Computed values

Crystal  Space group  Case  Functional  Remark  Highest zone-center phonon [cm⁻¹]  experiment
Heusler InPd2Mg  -  -  PET-OMat-S (machine-learned potential)  without LO-TO splitting  235  -
KAlF4  I-4m2  -  PET-MAD-S 1.6 (machine-learned potential)  without LO-TO splitting  787  -
ordered Cd0.75Hg0.25Te  P3m1  -  Stillinger-Weber (force field)  without LO-TO splitting  202  -
Al3Cd  P-6m2  -  r²SCAN  without LO-TO splitting  321  -
hcp Ag  -  -  PBE  without LO-TO splitting  159  -
Cd2Zn2Se3Te  P3m1  -  SevenNet-0 (machine-learned potential)  without LO-TO splitting  199  -
ordered Sn0.5Si0.5C  R3m  -  r²SCAN  without LO-TO splitting  874  -
rock salt TiN  Fm-3m  -0.75% uniaxial strain along [110]  PET-OMAD-S (machine-learned potential)  without LO-TO splitting  540  -
rock-salt LaTe  Fm-3m  -  LAK  without LO-TO splitting  142  -
ordered In0.5Al1.5O3  R-3  on the lattice of GaAl3O6  PBEsol  without LO-TO splitting  792  -
MoHfAg2O6  R-3  -  PET-OMAD-S (machine-learned potential)  without LO-TO splitting  835  -
AgP2  P21/c  +4.5% shear strain between [001] and [010]  SevenNet-0 (machine-learned potential)  without LO-TO splitting  348  -
w-AlN  -  +1.12% shear strain between [1-100] and [0001]  PBEsol  without LO-TO splitting  715  AlN (F-43m): highest zone-centre phonon = 646 cm⁻¹ (film, infrared spectroscopic ellipsometry)
fluorite-type In2Pt  -  at 2 GPa  SevenNet-0 (machine-learned potential)  without LO-TO splitting  116  -
HfZr2VO8  Amm2  -  CHGNet 0.3.0 (machine-learned potential)  without LO-TO splitting  673  -
TaAl  P4/mmm  +1% uniaxial strain along [001]  PBE  without LO-TO splitting  285  -
NbAs2O6  Pbca  -  SevenNet-l3i5 (machine-learned potential)  without LO-TO splitting  878  -
PtFe7  Im-3m  -  MACE-MPA-0 (machine-learned potential)  without LO-TO splitting  282  -
Ti2NbO6  P-3m1  -  MACE-MPA-0 (machine-learned potential)  without LO-TO splitting  510  -
hexagonal Rb3Sb  P63/mmc  -4.5% uniaxial strain along [1-100], other dimensions held  PBEsol  without LO-TO splitting  106  -
Ba2YNbO6  Fm-3m  +1.5% biaxial strain in the (110) plane  r²SCAN  without LO-TO splitting  789  unstrained Ba2YNbO6 (Fm-3m): highest zone-centre phonon = 806 cm⁻¹ (powder, Raman)
wurtzite Si0.5Ge0.5  P63mc  -  PBE  without LO-TO splitting  396  Si0.5Ge0.5 (diamond-type random alloy, Fd-3m): highest zone-centre phonon = 490 cm⁻¹ (film, 300 K, Raman scattering)
fluorite SiO2  -  -  PBE  without LO-TO splitting  602  SiO2 (rutile (stishovite), P42/mnm): highest zone-centre phonon = 967 cm⁻¹ (Raman scattering)
ZrHfCN  P4/mmm  -  BLYP  without LO-TO splitting  502  -
CuNaSe  P4/nmm  -  PBEsol  without LO-TO splitting  188  -
Co2IrSi6  I4/mmm  -  SevenNet-0 (machine-learned potential)  without LO-TO splitting  378  -
MoW2GeSi5  Cm  -  PET-OMAD-S (machine-learned potential)  without LO-TO splitting  411  -
In3P2Sb  P3m1  -  LDA  without LO-TO splitting  315  In3P2Sb (alloy, F-43m): highest zone-centre phonon = 295 cm⁻¹ (film, room-temperature Raman scattering)
NbWTe4  P-6m2  -  rev-vdW-DF2  without LO-TO splitting  255  -
TaNbAs2  Imm2  -  LDA  without LO-TO splitting  279  -
AlRhMo3Nb3  Pmm2  -  PET-OMat-S (machine-learned potential)  without LO-TO splitting  329  -
ZnTe  F-43m  -  PBE  without LO-TO splitting  169  highest zone-centre phonon = 177 cm⁻¹ (zinc blende, single crystal, 300 K, off-resonance Raman)